Computed values

| Crystal | Symmetry | measured | Theory | Atomic volume [Å³/atom] |
|---|---|---|---|---|
| monoclinic NaFeO2 (sodium ferrite) | No. 12 | NaFeO2 (Pna21): volume 13.60 Å³/atom (diffraction) | PBEsol | 10 |